First-principles data

| Compound | Symmetry | Case | Theory | Remark | Highest zone-center phonon frequency [cm⁻¹] | observed |
|---|---|---|---|---|---|---|
| Ni2NbHf | P4/mmm, no. 123 | P = 6 GPa | PET-OMat-S (machine-learned potential) | without LO-TO splitting | 211 | - |
| CsCl-type AlIr | - | - | PET-OMat-S (machine-learned potential) | without LO-TO splitting | 279 | - |
| NiRuZrSi2 | I-4m2, no. 119 | - | MACE-MPA-0 (machine-learned potential) | without LO-TO splitting | 450 | - |
| anduoite (RuAs2) | - | - | r2SCAN | without LO-TO splitting | 303 | - |
| Mg3CTe | Pm-3m, no. 221 | +2.4% isotropic strain within the (001) plane | PBEsol | without LO-TO splitting | 566 | - |
| In2NAs | P-4m2, no. 115 | - | PBEsol | without LO-TO splitting | 405 | - |
| PbAg2 | P6/mmm, no. 191 | - | MACE-MPA-0 (machine-learned potential) | without LO-TO splitting | 122 | - |
| ordered GaSe0.625S0.375 | P3m1, no. 156 | - | PBE+D3(BJ) | without LO-TO splitting | 335 | - |
| GaAlAs2 | P3m1 | -2.4% biaxial strain in the (0001) plane, other dimensions held | PET-OMat-S (machine-learned potential) | without LO-TO splitting | 367 | - |
| Sn3Cu5Pd4 | P3m1, no. 156 | - | PET-OMat-S (machine-learned potential) | without LO-TO splitting | 179 | - |
| ordered In0.25Al0.75 | P-6m2, no. 187 | - | r2SCAN | without LO-TO splitting | 306 | - |
| CdZnSSe | P3m1 | -0.75% biaxial strain in the (0001) plane | Stillinger-Weber (force field) | without LO-TO splitting | 430 | - |
| Al2YLuO6 | Imm2, no. 44 | - | PBE | without LO-TO splitting | 732 | - |
| TaLi7As4 | C2/c, no. 15 | - | PET-OMat-S+D3(BJ) (machine-learned potential) | without LO-TO splitting | 437 | - |
| NiTa2S5 | Cmcm, no. 63 | +1% biaxial strain in (010), no Poisson relaxation | PET-OMAD-S+D3(BJ) (machine-learned potential) | without LO-TO splitting | 408 | NiTa2S5 (Cmcm): highest zone-centre phonon = 393 cm⁻¹ (the highest Raman-active mode, by Raman scattering, on a single crystal) |
| ordered Cd0.5Zn0.5Se0.5Te0.5 | R3m, no. 160 | -1.6% isotropic strain within the (0001) plane | PBE | without LO-TO splitting | 198 | - |
| w-BN | P63mc | +3% uniaxial strain along [0001], other dimensions held | r2SCAN | without LO-TO splitting | 1121 | unstrained BN (hexagonal, AA' stacking, P63/mmc): highest zone-centre phonon = 1366 cm⁻¹ (Raman spectroscopy) |
| α-LaC2 | - | - | PBEsol | without LO-TO splitting | 1650 | - |
| B3InP4 | P-4m2, no. 115 | - | GFN1-xTB (tight binding) | without LO-TO splitting | 707 | - |
| Al5Nb | P6322, no. 182 | - | PET-OMat-S (machine-learned potential) | without LO-TO splitting | 346 | - |
| Al2TiCo2Ni | P-4m2, no. 115 | - | SevenNet-0 (machine-learned potential) | without LO-TO splitting | 493 | - |
| Ge7Si | P3m1 | +3% biaxial strain in the (0001) plane, other dimensions held | PBEsol | without LO-TO splitting | 373 | - |
| rocksalt HfN | Fm-3m, no. 225 | P = 1.5 GPa | SCAN | without LO-TO splitting | 494 | - |
| Ru3PtVSi5 | P4mm | - | MACE-MPA-0 (machine-learned potential) | without LO-TO splitting | 397 | - |
| tiemannite (HgSe) | - | +2.4% biaxial strain in (001), no Poisson relaxation | Stillinger-Weber (force field) | without LO-TO splitting | 207 | unstrained HgSe (F-43m): highest zone-centre phonon = 133 cm⁻¹ (90 K, Raman scattering) |
| Al2CoTi | Fm-3m, no. 225 | - | EAM (force field) | without LO-TO splitting | 251 | - |
| ordered PbZr0.5Ti0.5O3 | I4/m, no. 87 | - | PBEsol | without LO-TO splitting | 787 | - |
| Sc2FeAlO6 | C2/m | - | PET-OMat-S (machine-learned potential) | without LO-TO splitting | 836 | - |
| ordered Ge1.5Si1.5N4 | R3, no. 146 | - | PET-MAD-S 1.6 (machine-learned potential) | without LO-TO splitting | 918 | - |
| MgO | F-43m | - | CHGNet 0.3.0 (machine-learned potential) | without LO-TO splitting | 424 | MgO (rocksalt, Fm-3m): highest zone-centre phonon = 396 cm⁻¹ (single crystal, 300 K, infrared spectroscopic ellipsometry) |
| Y2Sc5GaN8 | P4/mmm | +2% biaxial strain in the (001) plane | PBEsol | without LO-TO splitting | 656 | - |
| PdTe2 | P-3m1, no. 164 | - | TPSS | without LO-TO splitting | 178 | - |